Relaxed structures from a DFT study of Zn on Dy's site in Dy2O3 (Ia-3)

They can include metastable forms and reference structures, such as a clean host or a free molecule. Learned potentials proposed many of the starting structures, and made any amorphous part.

A periodic cell (Dy63O96Zn, charge -3), relaxed in r2SCAN:
160
Lattice="-10.5989 -10.5989 0 -10.5989 0 -10.5989 0 -10.5989 -10.5989" pbc="T T T"
Zn -20.521 -20.503 -20.509
O -12.25 -12.085 -19.965
O -14.86 -14.41 -19.823
O -17.253 -16.924 -19.672
Dy -13.59 -15.899 -18.55
Dy -12.907 -10.575 -18.58
Dy -15.874 -13.239 -18.206
Dy -10.551 -7.992 -18.242
O -17.248 -14.839 -17.381
O -14.523 -11.639 -17.376
O -16.924 -19.671 -17.253
O -9.186 -9.565 -17.283
O -14.839 -17.381 -17.248
O -11.621 -12.098 -17.209
O -19.672 -17.254 -16.925
O -14.386 -14.518 -16.936
O -12.054 -9.23 -16.869
Dy -13.238 -18.206 -15.875
Dy -15.886 -15.887 -15.886
Dy -18.55 -13.59 -15.899
Dy -13.235 -12.891 -15.894
Dy -10.588 -10.599 -15.888
Dy -7.943 -8.285 -15.882
O -14.409 -19.822 -14.859
O -12.087 -14.521 -14.851
O -14.406 -9.222 -14.857
O -17.381 -17.248 -14.838
O -9.086 -11.983 -14.829
O -11.638 -17.376 -14.523
O -16.936 -14.386 -14.517
O -14.851 -12.087 -14.521
O -9.538 -9.1 -14.489
O -11.643 -6.8 -14.526
O -14.517 -16.936 -14.386
O -19.822 -14.861 -14.41
O -9.222 -14.857 -14.407
O -11.966 -11.65 -14.368
O -6.67 -9.552 -14.394
Dy -15.898 -18.55 -13.589
Dy -10.593 -13.253 -13.589
Dy -13.588 -10.593 -13.253
Dy -12.92 -5.299 -13.256
Dy -18.205 -15.874 -13.237
Dy -12.89 -15.894 -13.235
Dy -8.287 -10.602 -13.245
Dy -2.969 -10.582 -13.236
Dy -10.571 -18.579 -12.91
Dy -5.298 -13.255 -12.921
Dy -15.895 -13.235 -12.889
Dy -10.6 -7.951 -12.909
O -12.081 -19.965 -12.252
O -9.231 -16.864 -12.054
O -14.521 -14.851 -12.087
O -19.964 -12.253 -12.083
O -6.682 -11.664 -12.107
O -17.21 -11.62 -12.097
O -11.965 -9.557 -12.094
O -9.223 -6.359 -12.113
O -11.65 -14.368 -11.966
O -9.556 -12.094 -11.966
O -14.827 -9.085 -11.985
O -4.334 -9.133 -11.983
O -6.348 -6.788 -11.973
O -11.661 -3.817 -11.985
O -14.368 -11.966 -11.65
O -3.814 -11.985 -11.662
O -12.107 -6.685 -11.666
O -12.096 -17.21 -11.62
O -17.375 -14.523 -11.636
O -6.799 -14.524 -11.644
O -9.104 -9.232 -11.636
Dy -7.993 -18.245 -10.552
Dy -10.598 -15.887 -10.588
Dy -13.253 -13.588 -10.593
Dy -18.581 -12.908 -10.57
Dy -7.949 -12.908 -10.6
Dy -15.887 -10.588 -10.598
Dy -10.599 -10.6 -10.6
Dy -5.298 -10.614 -10.609
Dy -13.244 -8.288 -10.602
Dy -2.642 -8.289 -10.648
Dy -7.952 -7.608 -10.603
Dy -10.609 -5.301 -10.615
Dy -5.305 -5.294 -10.593
Dy -13.234 -2.971 -10.582
O -12.093 -11.965 -9.557
O -17.281 -9.184 -9.567
O -6.822 -9.237 -9.567
O -14.394 -6.671 -9.553
O -3.838 -6.669 -9.569
O -9.109 -4.011 -9.6
O -9.098 -14.489 -9.538
O -9.567 -17.283 -9.186
O -14.856 -14.406 -9.222
O -16.864 -12.052 -9.232
O -6.357 -12.113 -9.224
O -11.635 -9.106 -9.232
O -9.566 -6.826 -9.237
O -11.983 -14.827 -9.085
O -9.231 -11.636 -9.106
O -4.003 -9.598 -9.109
O -14.488 -9.538 -9.099
O -1.332 -8.871 -9.072
O -6.686 -6.353 -9.109
O -11.984 -4.339 -9.135
O -9.055 -1.358 -8.846
Dy -10.6 -13.244 -8.288
Dy -5.301 -7.964 -8.313
Dy -15.882 -7.944 -8.286
Dy -10.648 -2.648 -8.285
Dy -18.247 -10.55 -7.996
Dy -12.908 -10.6 -7.951
Dy -7.606 -10.603 -7.953
Dy -8.313 -5.303 -7.964
Dy -2.989 -5.326 -7.959
Dy -8.285 -15.883 -7.944
Dy -10.602 -7.954 -7.607
Dy -5.315 -2.63 -7.613
O -14.524 -11.643 -6.799
O -9.236 -9.568 -6.825
O -11.972 -6.349 -6.788
O -1.367 -6.333 -6.787
O -6.683 -4.259 -6.814
O -9.552 -14.395 -6.671
O -11.665 -12.107 -6.684
O -6.351 -9.109 -6.688
O -4.259 -6.813 -6.683
O -9.57 -3.844 -6.668
O -12.113 -9.224 -6.358
O -9.108 -6.689 -6.352
O -3.814 -3.943 -6.353
O -6.788 -11.973 -6.349
O -6.784 -1.367 -6.332
Dy -13.255 -12.92 -5.299
Dy -10.613 -10.61 -5.3
Dy -5.293 -10.594 -5.306
Dy -7.963 -8.314 -5.302
Dy -2.633 -7.613 -5.314
Dy -10.592 -5.307 -5.293
Dy -5.314 -5.313 -5.314
Dy -0.002 -5.307 -5.307
Dy -7.959 -2.989 -5.329
Dy -5.306 -0.002 -5.308
O -9.133 -11.984 -4.336
O -6.814 -6.683 -4.26
O -1.514 -3.949 -4.27
O -9.599 -9.109 -4.009
O -6.353 -3.813 -3.944
O -4.269 -1.513 -3.949
O -11.984 -11.662 -3.816
O -6.668 -9.57 -3.841
O -3.944 -6.353 -3.815
Dy -10.581 -13.236 -2.97
Dy -5.328 -7.959 -2.989
Dy -8.287 -10.648 -2.643
Dy -7.613 -5.313 -2.632
O -3.949 -4.27 -1.514
O -6.332 -6.785 -1.367
O -8.858 -9.059 -1.35
Dy -5.307 -5.307 -0.002

A periodic cell (Dy63O96Zn, charge -2, atomic moments summing to 0.6 μB), relaxed in r2SCAN:
160
Lattice="-10.5989 -10.5989 0 -10.5989 0 -10.5989 0 -10.5989 -10.5989" pbc="T T T"
Zn -20.573 -20.573 -20.573
O -12.286 -12.113 -19.962
O -14.87 -14.421 -19.822
O -17.27 -16.938 -19.679
Dy -12.897 -10.607 -18.568
Dy -13.584 -15.894 -18.549
Dy -15.875 -13.239 -18.201
Dy -10.526 -7.995 -18.231
O -17.252 -14.839 -17.381
O -14.523 -11.634 -17.369
O -16.937 -19.679 -17.271
O -14.839 -17.381 -17.252
O -9.195 -9.582 -17.281
O -11.611 -12.089 -17.219
O -19.678 -17.271 -16.938
O -14.385 -14.516 -16.936
O -12.056 -9.216 -16.929
Dy -13.238 -18.2 -15.875
Dy -15.886 -15.886 -15.886
Dy -10.596 -15.883 -15.899
Dy -18.549 -13.585 -15.894
Dy -13.234 -12.891 -15.892
Dy -15.899 -10.596 -15.883
Dy -10.595 -10.589 -15.874
Dy -7.941 -8.288 -15.877
O -14.421 -19.822 -14.87
O -14.395 -9.226 -14.854
O -17.38 -17.252 -14.84
O -12.088 -14.514 -14.845
O -9.09 -11.971 -14.823
O -11.633 -17.369 -14.523
O -16.935 -14.385 -14.516
O -14.845 -12.088 -14.514
O -9.539 -9.092 -14.485
O -11.64 -6.805 -14.527
O -14.516 -16.935 -14.385
O -19.822 -14.87 -14.421
O -9.225 -14.854 -14.395
O -11.966 -11.643 -14.37
O -6.669 -9.552 -14.396
Dy -15.894 -18.549 -13.585
Dy -10.591 -13.243 -13.582
Dy -2.987 -10.59 -13.25
Dy -12.914 -5.302 -13.254
Dy -18.2 -15.875 -13.239
Dy -12.89 -15.891 -13.234
Dy -13.582 -10.592 -13.243
Dy -8.283 -10.594 -13.234
Dy -10.607 -18.568 -12.898
Dy -5.302 -13.254 -12.915
Dy -15.891 -13.234 -12.891
Dy -10.59 -7.94 -12.897
O -12.112 -19.962 -12.286
O -9.216 -16.929 -12.056
O -14.514 -14.845 -12.088
O -19.962 -12.286 -12.113
O -17.218 -11.611 -12.089
O -6.672 -11.649 -12.091
O -11.957 -9.549 -12.088
O -9.213 -6.343 -12.096
O -11.643 -14.37 -11.967
O -9.549 -12.088 -11.957
O -14.822 -9.091 -11.971
O -4.316 -9.119 -11.966
O -6.342 -6.786 -11.969
O -11.661 -3.817 -11.986
O -3.817 -11.986 -11.661
O -12.088 -17.219 -11.611
O -17.368 -14.523 -11.633
O -6.805 -14.527 -11.64
O -14.37 -11.967 -11.644
O -9.094 -9.221 -11.625
O -12.09 -6.672 -11.649
Dy -15.883 -15.899 -10.597
Dy -10.589 -15.874 -10.595
Dy -13.243 -13.582 -10.591
Dy -18.568 -12.898 -10.608
Dy -7.94 -12.896 -10.59
Dy -15.873 -10.595 -10.589
Dy -10.59 -10.591 -10.591
Dy -5.282 -10.607 -10.596
Dy -13.234 -8.283 -10.594
Dy -2.606 -8.329 -10.642
Dy -7.939 -7.599 -10.592
Dy -10.595 -5.282 -10.607
Dy -13.25 -2.987 -10.59
Dy -7.994 -18.231 -10.526
O -17.28 -9.195 -9.582
O -14.396 -6.669 -9.553
O -3.796 -6.676 -9.562
O -9.107 -3.929 -9.556
O -9.092 -14.485 -9.539
O -12.087 -11.957 -9.55
O -6.794 -9.226 -9.549
O -9.581 -17.281 -9.196
O -14.854 -14.395 -9.226
O -16.928 -12.056 -9.216
O -6.343 -12.096 -9.214
O -11.624 -9.094 -9.221
O -1.061 -9.105 -9.234
O -9.549 -6.794 -9.226
O -11.971 -14.823 -9.091
O -9.221 -11.625 -9.095
O -3.929 -9.556 -9.107
O -14.485 -9.539 -9.092
O -6.667 -6.338 -9.099
O -11.966 -4.316 -9.12
O -9.233 -1.062 -9.105
Dy -10.593 -13.234 -8.283
Dy -5.283 -7.951 -8.303
Dy -15.877 -7.941 -8.288
Dy -10.642 -2.606 -8.329
Dy -18.231 -10.526 -7.995
Dy -8.302 -5.283 -7.951
Dy -2.981 -5.309 -7.957
Dy -8.288 -15.877 -7.941
Dy -12.896 -10.59 -7.94
Dy -7.599 -10.592 -7.939
Dy -10.591 -7.939 -7.599
Dy -5.316 -2.633 -7.614
O -14.527 -11.64 -6.805
O -9.226 -9.549 -6.794
O -1.359 -6.351 -6.811
O -11.968 -6.343 -6.786
O -6.677 -4.249 -6.799
O -9.552 -14.396 -6.669
O -11.648 -12.09 -6.672
O -6.338 -9.099 -6.668
O -4.249 -6.799 -6.678
O -9.561 -3.796 -6.676
O -3.814 -3.933 -6.355
O -6.811 -1.359 -6.351
O -6.785 -11.969 -6.343
O -12.096 -9.213 -6.343
O -9.099 -6.668 -6.338
Dy -13.254 -12.914 -5.303
Dy -10.607 -10.595 -5.282
Dy -7.95 -8.302 -5.283
Dy -2.632 -7.614 -5.317
Dy -5.303 -5.304 -5.305
Dy -0.003 -5.31 -5.312
Dy -7.956 -2.982 -5.309
Dy -5.311 -0.003 -5.31
O -9.119 -11.966 -4.316
O -1.518 -3.957 -4.281
O -6.798 -6.678 -4.249
O -4.28 -1.518 -3.957
O -9.556 -9.107 -3.93
O -6.354 -3.815 -3.933
O -11.986 -11.661 -3.817
O -6.675 -9.561 -3.797
O -3.932 -6.354 -3.815
Dy -10.59 -13.25 -2.988
Dy -5.308 -7.956 -2.982
Dy -8.328 -10.642 -2.606
Dy -7.613 -5.316 -2.633
O -3.956 -4.281 -1.518
O -6.351 -6.811 -1.36
O -9.104 -9.234 -1.062
Dy -5.31 -5.311 -0.004

A periodic cell (Dy31O48Zn, charge +1, net moment 2 μB), relaxed in HSE06:
80
Lattice="0 0 -10.5989 0 10.5989 0 10.5989 0 0" pbc="T T T"
Zn 0.003 0.009 -10.596
Dy 7.968 2.271 -10.579
Dy 2.639 2.98 -10.562
O 9.211 9.303 -9.679
O 3.823 1.379 -9.561
O 6.817 3.922 -9.56
O 1.502 6.699 -9.563
O 9.668 1.392 -9.299
O 1.039 3.824 -9.222
O 6.351 6.818 -9.246
O 4.2 9.106 -9.233
O 1.298 9.674 -9.216
O 6.698 1.038 -9.098
O 3.92 4.248 -9.104
O 9.23 6.401 -9.109
Dy 5.317 2.655 -8.291
Dy 0.022 7.97 -8.331
Dy 2.98 0.039 -7.961
Dy 7.616 5.314 -7.956
Dy 8.328 10.581 -7.97
Dy 2.309 5.319 -7.946
Dy 0.037 2.641 -7.62
Dy 5.285 7.954 -7.619
O 1.377 1.04 -6.777
O 9.241 4.246 -6.821
O 3.922 6.353 -6.794
O 6.675 9.559 -6.821
O 4.247 1.497 -6.68
O 6.352 3.806 -6.677
O 1.04 6.818 -6.679
O 9.562 9.097 -6.703
O 9.104 1.368 -6.398
O 1.497 3.922 -6.353
O 6.79 6.674 -6.355
O 3.778 9.242 -6.356
Dy 10.597 0 -5.301
Dy 2.654 2.309 -5.282
Dy 7.952 2.982 -5.314
Dy 5.297 5.298 -5.303
Dy 10.596 5.299 -5.303
Dy 2.645 7.617 -5.287
Dy 7.943 8.289 -5.326
Dy 5.297 10.597 -5.302
O 9.097 6.676 -4.25
O 6.816 1.355 -4.25
O 3.805 3.923 -4.248
O 1.491 9.231 -4.201
O 1.037 1.503 -3.901
O 9.558 3.78 -3.925
O 4.246 6.79 -3.927
O 6.35 9.098 -3.925
O 3.921 1.04 -3.783
O 6.673 4.247 -3.81
O 1.354 6.351 -3.784
O 9.219 9.555 -3.826
Dy 5.314 2.645 -2.984
Dy 10.559 7.953 -2.986
Dy 8.288 5.275 -2.657
Dy 2.269 0.022 -2.631
Dy 2.981 5.286 -2.648
Dy 7.616 10.56 -2.647
Dy 10.577 2.63 -2.272
Dy 5.275 7.943 -2.313
O 1.366 4.201 -1.495
O 6.676 6.351 -1.502
O 3.898 9.562 -1.505
O 9.299 0.923 -1.392
O 6.399 1.491 -1.37
O 4.244 3.779 -1.359
O 9.556 6.775 -1.382
O 0.927 9.204 -1.303
O 9.095 3.899 -1.039
O 3.78 6.675 -1.042
O 6.774 9.219 -1.045
O 1.387 1.298 -0.928
Dy 5.298 -0.001 -0.002
Dy -0.001 5.299 -0.002
Dy 5.298 5.298 -0.003
Dy 7.954 7.616 -0.042
Dy 2.631 8.326 -0.022

A periodic cell (Dy31O48Zn, charge -1), relaxed in HSE06:
80
Lattice="0 0 -10.5989 0 10.5989 0 10.5989 0 0" pbc="T T T"
Zn 0.016 0.036 -10.569
Dy 8.001 2.258 -10.591
Dy 2.625 2.967 -10.594
O 3.819 1.379 -9.551
O 6.808 3.92 -9.563
O 1.496 6.684 -9.567
O 9.118 9.238 -9.596
O 9.602 1.472 -9.243
O 1.049 3.82 -9.223
O 6.349 6.804 -9.238
O 4.247 9.11 -9.232
O 6.681 1.035 -9.103
O 3.931 4.256 -9.095
O 9.231 6.352 -9.111
O 1.351 9.613 -9.14
Dy 5.312 2.648 -8.296
Dy 0.009 8.007 -8.346
Dy 2.966 0.007 -7.975
Dy 2.304 5.315 -7.954
Dy 7.616 5.299 -7.965
Dy 8.338 10.587 -8.004
Dy 0.004 2.628 -7.632
Dy 5.298 7.961 -7.62
O 1.377 1.051 -6.781
O 9.232 4.248 -6.808
O 3.929 6.35 -6.799
O 6.677 9.559 -6.812
O 4.255 1.507 -6.667
O 6.35 3.803 -6.671
O 1.036 6.81 -6.682
O 9.565 9.101 -6.683
O 9.107 1.369 -6.353
O 6.794 6.668 -6.356
O 3.792 9.234 -6.355
O 1.506 3.933 -6.344
Dy 10.597 0 -5.301
Dy 2.647 2.303 -5.286
Dy 7.959 2.982 -5.301
Dy 5.299 5.3 -5.301
Dy 10.596 5.299 -5.303
Dy 2.636 7.616 -5.304
Dy 7.949 8.292 -5.315
Dy 5.297 10.597 -5.301
O 6.802 1.363 -4.251
O 9.087 6.661 -4.263
O 1.49 9.231 -4.256
O 3.801 3.93 -4.25
O 1.033 1.496 -3.916
O 9.559 3.787 -3.923
O 4.245 6.795 -3.933
O 6.34 9.09 -3.938
O 3.918 1.037 -3.791
O 6.666 4.245 -3.805
O 1.363 6.348 -3.8
O 9.219 9.548 -3.823
Dy 5.297 2.635 -2.984
Dy 10.592 7.969 -2.972
Dy 8.291 5.285 -2.652
Dy 2.254 0.006 -2.596
Dy 2.98 5.299 -2.641
Dy 7.632 10.591 -2.628
Dy 10.584 2.594 -2.261
Dy 5.286 7.951 -2.309
O 9.235 1.003 -1.476
O 1.367 4.244 -1.494
O 6.662 6.34 -1.511
O 3.921 9.567 -1.5
O 6.349 1.491 -1.37
O 4.245 3.793 -1.367
O 9.547 6.777 -1.383
O 1.021 9.102 -1.379
O 6.778 9.219 -1.053
O 1.462 1.35 -0.989
O 9.1 3.918 -1.035
O 3.789 6.677 -1.042
Dy 5.299 0 -0.003
Dy -0.001 5.3 -0.003
Dy 5.299 5.299 -0.003
Dy 7.972 7.632 -0.01
Dy 2.597 8.338 -0.016

A periodic cell (Dy31O48Zn, charge -2, net moment 1 μB), relaxed in HSE06:
80
Lattice="0 0 -10.5989 0 10.5989 0 10.5989 0 0" pbc="T T T"
Dy 2.599 2.954 -10.53
Zn 0.601 0.592 -10.009
O 3.913 1.38 -9.607
O 6.807 3.907 -9.584
O 1.495 6.694 -9.56
O 8.925 9.102 -9.411
O 9.561 1.47 -9.258
O 1.002 3.904 -9.221
O 6.317 6.769 -9.246
O 4.254 9.12 -9.226
O 6.703 1.04 -9.114
O 3.923 4.249 -9.093
O 9.226 6.3 -9.126
O 1.351 9.552 -9.132
Dy 5.328 2.639 -8.319
Dy 10.554 7.992 -8.347
Dy 2.962 0.071 -8.012
Dy 2.29 5.319 -7.962
Dy 7.617 5.277 -7.979
Dy 8.305 10.578 -7.982
Dy 0.08 2.59 -7.646
Dy 5.292 7.957 -7.63
O 9.237 4.225 -6.831
O 3.93 6.345 -6.808
O 6.662 9.551 -6.806
O 1.388 0.993 -6.697
O 4.258 1.507 -6.687
O 6.353 3.792 -6.68
O 1.024 6.798 -6.694
O 9.573 9.092 -6.643
O 9.129 1.375 -6.355
O 1.517 3.913 -6.352
O 6.794 6.654 -6.369
O 3.778 9.228 -6.377
Dy 2.647 2.281 -5.281
Dy 7.965 2.971 -5.317
Dy 5.296 5.287 -5.314
Dy 10.587 5.284 -5.335
Dy 2.63 7.607 -5.324
Dy 7.946 8.277 -5.319
Dy 5.274 10.578 -5.316
Dy 10.578 10.594 -5.272
O 6.778 1.354 -4.293
O 3.8 3.92 -4.256
O 9.074 6.633 -4.294
O 1.484 9.217 -4.3
O 6.315 9.065 -3.968
O 1.049 1.486 -3.906
O 9.56 3.794 -3.948
O 4.24 6.785 -3.946
O 3.916 1.016 -3.803
O 6.663 4.231 -3.815
O 1.363 6.308 -3.831
O 9.203 9.513 -3.806
Dy 5.285 2.621 -2.993
Dy 0.004 7.937 -2.997
Dy 8.286 5.281 -2.664
Dy 7.612 10.594 -2.664
Dy 2.979 5.284 -2.644
Dy 2.263 10.545 -2.608
Dy 10.587 2.618 -2.304
Dy 5.29 7.937 -2.324
O 9.11 1.19 -1.684
O 1.383 4.246 -1.481
O 6.642 6.307 -1.536
O 1.199 8.916 -1.499
O 3.966 9.563 -1.508
O 6.309 1.475 -1.383
O 4.234 3.77 -1.372
O 9.521 6.794 -1.406
O 3.803 6.653 -1.05
O 6.803 9.194 -1.088
O 1.479 1.343 -1.049
O 9.101 3.957 -1.037
Dy 8.001 2.253 -0.056
Dy 0.003 5.328 -0.031
Dy 5.294 5.265 -0.023
Dy 7.946 7.603 -0.007
Dy 2.627 8.296 -0.022
Dy 5.337 10.569 -0.007

A periodic cell (Dy31O48Zn, charge -3), relaxed in HSE06:
80
Lattice="0 0 -10.5989 0 10.5989 0 10.5989 0 0" pbc="T T T"
Dy 2.595 2.94 -10.564
Dy 7.953 7.621 -10.596
Dy 2.606 8.28 -10.586
Zn 0.665 0.68 -9.929
O 3.892 1.389 -9.599
O 6.77 3.915 -9.591
O 1.483 6.615 -9.601
O 8.954 9.123 -9.411
O 1.011 3.879 -9.214
O 6.331 6.77 -9.238
O 4.312 9.111 -9.248
O 6.631 1.002 -9.127
O 9.279 1.714 -9.104
O 3.928 4.254 -9.089
O 9.194 6.271 -9.136
O 1.522 9.244 -8.861
Dy 5.314 2.625 -8.321
Dy 10.536 7.94 -8.305
Dy 2.947 0.039 -8.018
Dy 8.287 0.009 -8.002
Dy 2.288 5.304 -7.976
Dy 7.607 5.254 -7.978
Dy 0.045 2.588 -7.656
Dy 5.305 7.965 -7.631
O 9.23 4.241 -6.799
O 3.935 6.34 -6.821
O 6.672 9.552 -6.803
O 1.396 1.004 -6.72
O 4.262 1.513 -6.682
O 6.348 3.781 -6.673
O 1.018 6.756 -6.684
O 9.545 9.075 -6.645
O 6.797 6.646 -6.363
O 3.811 9.223 -6.359
O 9.117 1.355 -6.303
O 1.519 3.918 -6.347
Dy 2.634 2.28 -5.296
Dy 7.97 2.969 -5.304
Dy 5.29 5.284 -5.316
Dy 10.597 5.271 -5.315
Dy 2.63 7.6 -5.349
Dy 7.948 8.275 -5.311
Dy 5.292 10.589 -5.331
Dy 10.585 10.572 -5.305
O 6.779 1.362 -4.278
O 3.786 3.928 -4.26
O 9.084 6.637 -4.285
O 1.473 9.187 -4.329
O 1.008 1.473 -3.984
O 4.245 6.791 -3.955
O 6.324 9.078 -3.962
O 9.559 3.797 -3.938
O 3.924 1.009 -3.841
O 6.654 4.237 -3.811
O 1.371 6.322 -3.83
O 9.212 9.511 -3.803
Dy 5.261 2.623 -3.002
Dy 0.014 7.944 -2.979
Dy 7.631 0.005 -2.656
Dy 8.283 5.288 -2.66
Dy 2.302 10.528 -2.657
Dy 2.978 5.298 -2.636
Dy 0.022 2.6 -2.324
Dy 5.296 7.941 -2.325
O 9.136 1.188 -1.655
O 1.363 4.302 -1.492
O 6.646 6.317 -1.524
O 1.2 8.941 -1.477
O 3.964 9.539 -1.524
O 6.284 1.466 -1.415
O 4.251 3.803 -1.379
O 9.519 6.798 -1.398
O 1.736 1.51 -1.348
O 9.084 3.954 -1.064
O 6.808 9.204 -1.089
O 3.806 6.665 -1.047
Dy 7.953 2.292 -0.073
Dy 5.279 5.283 -0.013
Dy 10.582 5.297 -0.025
Dy 5.306 10.577 -0.027

A periodic cell (Dy31O48Zn, net moment 1 μB), relaxed in HSE06 with forces of up to 0.17 eV/Å left:
80
Lattice="0 0 -10.5989 0 10.5989 0 10.5989 0 0" pbc="T T T"
Dy 7.988 2.255 -10.595
Dy 2.635 2.973 -10.565
O 9.206 9.304 -9.68
O 3.82 1.375 -9.557
O 6.815 3.92 -9.562
O 1.506 6.675 -9.569
O 9.641 1.414 -9.271
O 1.042 3.817 -9.219
O 6.358 6.813 -9.246
O 4.239 9.104 -9.235
O 6.694 1.032 -9.1
O 3.922 4.241 -9.103
O 9.231 6.398 -9.114
O 1.351 9.609 -9.137
Dy 5.32 2.646 -8.292
Dy 0.047 7.993 -8.332
Dy 2.969 0.008 -7.967
Dy 7.621 5.308 -7.964
Dy 8.339 10.595 -7.979
Dy 2.307 5.31 -7.947
Dy 0.021 2.627 -7.625
Dy 5.293 7.955 -7.618
O 1.377 1.047 -6.773
O 9.24 4.245 -6.819
O 3.929 6.345 -6.799
O 6.68 9.558 -6.821
O 4.258 1.507 -6.668
O 6.353 3.807 -6.677
O 1.044 6.81 -6.678
O 9.559 9.1 -6.704
O 9.103 1.366 -6.371
O 6.796 6.669 -6.357
O 3.791 9.231 -6.351
O 1.504 3.924 -6.346
Dy 2.654 2.301 -5.283
Dy 7.951 2.983 -5.31
Dy 0.001 5.296 -5.301
Dy 5.3 5.297 -5.301
Dy 2.647 7.61 -5.295
Dy 7.945 8.291 -5.318
Dy 0.001 10.596 -5.301
Dy 5.299 10.597 -5.302
O 6.81 1.362 -4.251
O 9.095 6.667 -4.259
O 3.803 3.925 -4.247
O 1.497 9.227 -4.233
O 1.038 1.494 -3.899
O 9.555 3.782 -3.925
O 4.246 6.788 -3.926
O 6.342 9.088 -3.934
O 3.92 1.034 -3.78
O 6.671 4.248 -3.805
O 1.36 6.348 -3.785
O 9.222 9.547 -3.83
Dy 5.305 2.639 -2.985
Dy 10.579 7.966 -2.977
Dy 8.292 5.283 -2.657
Dy 2.257 0 -2.619
Dy 2.979 5.286 -2.639
Dy 7.631 10.584 -2.635
Dy 10.556 2.601 -2.269
Dy 5.279 7.948 -2.311
O 9.251 0.978 -1.46
O 1.367 4.199 -1.491
O 6.676 6.351 -1.499
O 3.906 9.563 -1.502
O 6.365 1.492 -1.369
O 4.242 3.78 -1.357
O 9.556 6.775 -1.384
O 0.964 9.17 -1.336
O 9.092 3.916 -1.035
O 3.784 6.674 -1.041
O 6.779 9.22 -1.045
O 1.393 1.293 -0.923
Zn 10.589 0.01 -0.01
Dy 0 5.297 -0.002
Dy 5.298 5.297 -0.001
Dy 7.963 7.62 -0.042
Dy 2.608 8.34 -0.006
Dy 5.299 10.597 -0.002

A periodic cell (Dy31O48Zn, charge +1, net moment 2 μB), relaxed in DD-RSH-CAM with forces of up to 0.20 eV/Å left:
80
Lattice="0 0 -10.5989 0 10.5989 0 10.5989 0 0" pbc="T T T"
Dy 5.324 0.003 -10.592
Dy 8 2.25 -10.584
Dy 2.648 2.998 -10.586
Dy 2.72 8.276 -10.572
Zn 0.193 0.418 -10.498
O 3.821 1.376 -9.567
O 6.82 3.918 -9.562
O 1.51 6.697 -9.546
O 8.923 9.177 -9.464
O 6.308 6.78 -9.253
O 1.263 9.668 -9.341
O 9.611 1.394 -9.211
O 1.03 3.819 -9.228
O 4.235 9.11 -9.214
O 6.686 1.049 -9.088
O 3.923 4.256 -9.099
O 9.216 6.455 -9.108
Dy 5.302 2.656 -8.296
Dy 0.059 7.995 -8.321
Dy 2.958 0.027 -7.992
Dy 7.609 5.311 -7.959
Dy 2.31 5.304 -7.945
Dy 8.268 0.079 -7.85
Dy 0.02 2.632 -7.614
Dy 5.288 7.946 -7.606
O 1.373 1.02 -6.785
O 9.226 4.239 -6.831
O 3.913 6.357 -6.788
O 6.657 9.56 -6.787
O 4.24 1.481 -6.694
O 6.351 3.806 -6.681
O 1.037 6.832 -6.688
O 9.558 9.126 -6.708
O 1.498 3.921 -6.361
O 6.779 6.672 -6.361
O 3.757 9.237 -6.365
O 9.13 1.387 -6.298
Dy 2.66 2.314 -5.312
Dy 7.945 2.996 -5.293
Dy 5.292 5.294 -5.307
Dy 10.591 5.278 -5.334
Dy 2.643 7.614 -5.285
Dy 7.933 8.286 -5.327
Dy 0.018 10.595 -5.272
Dy 5.284 10.591 -5.295
O 6.806 1.357 -4.254
O 3.81 3.917 -4.255
O 9.077 6.643 -4.279
O 1.498 9.21 -4.132
O 1.063 1.5 -3.922
O 9.559 3.792 -3.93
O 4.237 6.787 -3.933
O 6.348 9.097 -3.932
O 3.927 1.053 -3.797
O 6.667 4.243 -3.813
O 1.347 6.321 -3.825
O 9.22 9.521 -3.841
Dy 10.52 7.878 -3.055
Dy 5.318 2.642 -2.984
Dy 8.287 5.248 -2.663
Dy 2.976 5.281 -2.659
Dy 2.335 0.074 -2.636
Dy 7.661 10.591 -2.631
Dy 10.588 2.624 -2.291
Dy 5.282 7.947 -2.336
O 1.358 4.251 -1.483
O 6.647 6.314 -1.535
O 3.911 9.548 -1.488
O 9.303 0.981 -1.426
O 6.383 1.483 -1.365
O 4.235 3.78 -1.381
O 9.532 6.781 -1.393
O 1.062 9.025 -1.404
O 3.799 6.658 -1.054
O 6.797 9.206 -1.055
O 1.502 1.367 -1.014
O 9.111 3.914 -1.028
Dy 7.867 7.528 -0.077
Dy 0.003 5.31 0
Dy 5.291 5.256 -0.014
